Computed values

According to DFT (LDA), Pb3SSeTe (P3m1) has a cell volume per atom of 29 Å3/atom.
According to rigid-ion Morse (force field), BaO$_{6}$SrTi$_{2}$ (Pm, monoclinic) (+2.25% uniaxial strain parallel to [010]) (remark: doubtful) has a strain energy of 2.712 meV atom⁻¹ and a σ$_{uniaxial}$ (tensile > 0) of 3.050 GPa.
At the MACE-MPA-0 (machine-learned potential) level, Hf$_{2}$O$_{8}$SiSn (Immm, orthorhombic) shows a polycrystalline shear wave velocity of 3.715 km/s and an elastic-constant Debye temperature T$_{D}$ of 547.2 K.
Experimentally, O2Si (P6222) has a shear modulus of 41.5 GPa (high quartz, high-temperature phase), a Young's modulus of 99.1 GPa (beta quartz), a Poisson's ratio of 0.194 (high quartz, high-temperature phase), a longitudinal speed of sound of 6.964 km/s (β-quartz, single crystal, 1000 K, Hill average from single-crystal constants, resonance) and a transverse speed of sound of 4.015 km/s (β-quartz, single crystal, 1000 K, Hill average from single-crystal constants, resonance). According to MACE-MPA-0 (machine-learned potential), β-quartz O$_{2}$Si has a shear modulus (VRH average) of 35.80 GPa, an E$_{VRH}$ of 98.95 GPa, a ΔE relative to P3221 of 3.31 meV atom⁻¹, a Poisson's ratio ν$_{H}$ in the Hill approximation of 0.382, a longitudinal sound speed in the polycrystalline material of 8.874 km/s and a polycrystalline shear wave velocity of 3.880 km/s.
As measured, F4K2Ni (I4/mmm) has a volume of 14.99 Å³/atom (diffraction). According to DFT (LDA), Ruddlesden–Popper F$_{4}$K$_{2}$Ni has a cell volume per atom of 14 Å3/atom.
According to PBE+D3(BJ), CdMg$_{10}$Tl (C2, monoclinic) (remark: doubtful: it includes the strain energy of another functional's geometry) has an E$_{f}$ of 0.0 eV atom⁻¹.
At the DFT (LDA) level, In2Al3BN6 (P3m1) shows a cell volume per atom of 11 Å3/atom.
At the PET-OMat-S (machine-learned potential) level, Li$_{12}$O$_{11}$SSc$_{4}$ (Amm2, orthorhombic) shows a cell volume per atom of 12 Å3/atom.
According to WC+SOC, hexagonal close-packed Zn (remark: doubtful) has a DOS within ~0.2 eV of E$_{F}$ of 0.178 states/eV per atom.
In the lab, Sn2V (Fddd) shows a = 5.485, b = 9.488, c = 18.667 Å (diffraction, on the paper's own axes). According to DFT-PBE, Sn$_{2}$V (Fddd, orthorhombic) has a lattice parameter along the a axis of 5.522 Å, a b of 9.501 Å, a lattice parameter c of 18.77 Å, a theoretical density of 7.779 g cm⁻³ and an average distance from each atom to its closest neighbor of 2.797 Å.
At the DFT-PBEsol level, a sheet of AsBiO$_{4}$S$_{4}$Ta$_{2}$ (at the lattice parameters of BiPTa$_{2}$O$_{4}$S$_{4}$) shows an average distance from each atom to its closest neighbor of 2.105 Å, a z$_{max}$ − z$_{min}$ of the atomic positions of 2.701 Å and a ⟨d$_{NN}$⟩ (As site, 3-fold coordination) of 2.300 Å.
According to DFT-PBE, ordered Hf$_{0.5}$Ti$_{0.5}$Si (Cmmm, orthorhombic) has a lattice parameter along the a axis of 3.781 Å, a b of 4.533 Å, a lattice parameter c of 7.589 Å, a theoretical density of 7.214 g cm⁻³ and an average distance from each atom to its closest neighbor of 2.645 Å.
According to DFT (LDA), WMoCo6 (P-6m2) (+1% biaxial strain in the (0001) plane, other dimensions held) has a total magnetic moment per atom of 0.1 μB per atom.
At the PBE0 level, AuAlTeSe (Pmm2) (at 6 GPa) (remark: doubtful: the step to a band edge, which was taken from another method's bands, may not hold here) shows a computed energy gap of 0.3 eV.
At the WC level, Ti3W3C5 (Cm) shows a DOS within ~0.4 eV of E$_{F}$ of 0.357 states/eV per atom.
At the DFT-PBE level, O$_{3}$W (Cmcm, orthorhombic) (remark: doubtful) shows a direction-averaged hole mass m$_{h}$ (harmonic mean) of 1.642 m_e.